Experimentally, NiS2 (Pa-3) has a bulk modulus of 109 GPa (vaesite, linear P-V fit to 4 GPa, static compression). When pyrite-type NiS2 [Pa-3] is calculated with HSEsol, the bulk modulus is 100 GPa.
Experimentally, Cs (Im-3m) has a volume of 110.45 Å³/atom (5 K, diffraction). When fcc Cs is calculated with AM05, the volume is 118.0 Å³ per atom.
Experiment gives NdScO3 (Pnma) a volume of 12.91 Å³/atom (diffraction). When orthorhombic perovskite NdScO<sub>3</sub> is calculated with PBE, the volume is 13.2 Å³ per atom.
As measured, Cd3P2 (P42/nmc) has a = 8.764 Å (tetragonal). When tetragonal Cd<sub>3</sub>P<sub>2</sub> is calculated with rVV10, the lattice constant a is 8.903 Å and the lattice constant c is 12.523 Å.
In the lab, CaMgSiO4 (Pnma) shows a = 11.105, b = 6.381, c = 4.821 Å (diffraction, on the paper's own axes). When monticellite (CaMgSiO<sub>4</sub>) [Pnma, no. 62] is calculated with AM05, the lattice constant a is 11.124 Å, the lattice constant b is 6.368 Å and the lattice constant c is 4.830 Å.
Experiment gives Mo3 O8 Zn2 (P63mc) a = 5.775, c = 9.915 Å (hexagonal). We ran MS2 on Mo3 O8 Zn2 [P6<sub>3</sub>mc, no. 186] and found that its lattice constant a is 5.754 Å and its lattice constant c is 9.918 Å.
We ran PBE0 on Ga3 Sc5 [P6<sub>3</sub>/mcm, no. 193] and found that its volume is 21.1 Å³ per atom.
Experiment gives Mg2Pb (Fm-3m) a formation enthalpy of -52.7 kJ/mol (fluorite, 298 K). When antifluorite Mg<sub>2</sub>Pb is calculated with BEEF-vdW, the formation energy is 0.00 eV per atom.
When Hf3 Si2 [P4/mbm, no. 127] is calculated with HSE06, the formation energy is -0.86 eV per atom.
When K4 Nb6 O17 [Pna2<sub>1</sub>, no. 33] is calculated with optB88-vdW, the formation energy is -2.83 eV per atom.
In the lab, Ag2CrO4 (Pnma) shows a band gap of 1.76 eV (orthorhombic, powder, UV-vis diffuse reflectance). When orthorhombic Ag<sub>2</sub>CrO<sub>4</sub> (single point on the r2SCAN geometry) is calculated with evGW0, the calculated band gap is 2.68 eV.
In the lab, TaB2 (P6/mmm) shows a bulk modulus of 336.3 GPa (AlB2-type hexagonal, powder, equation of state from high-pressure X-ray diffraction). We ran MS2 on AlB2-type TaB<sub>2</sub> and found that its bulk modulus is 320 GPa.
We ran PBE0 on paramelaconite (Cu<sub>4</sub>O<sub>3</sub>) (remark: in its own antiferromagnetic order) and found that its magnetic moment is 0.00 μB per atom.
In the lab, LiGaS2 (Pna21) shows an optical gap of 4.02 eV (at 80 K, from a Tauc plot of absorption, on a single crystal). When LiGaS2 [Pna21] (on the r2SCAN structure) is calculated with r²SCANh, the calculated least direct gap is 4.29 eV.
In the lab, Li2CO3 (C2/c) shows a = 8.345, b = 4.975, c = 6.16 Å (4 K, neutron powder diffraction, on the paper's own axes). When zabuyelite (Li2CO3) [C2/c] is calculated with MS2, the lattice constant a is 8.291 Å, the lattice constant b is 4.960 Å, the lattice constant c is 6.153 Å and the cell angle β is 114.01 degrees.
In experiments on As1 Br1 Hg3 S4 (P63mc), a = 7.43, c = 9.364 Å (hexagonal). When As1 Br1 Hg3 S4 [P6<sub>3</sub>mc, no. 186] is calculated with HSE06+D3, the lattice constant a is 7.432 Å and the lattice constant c is 9.065 Å.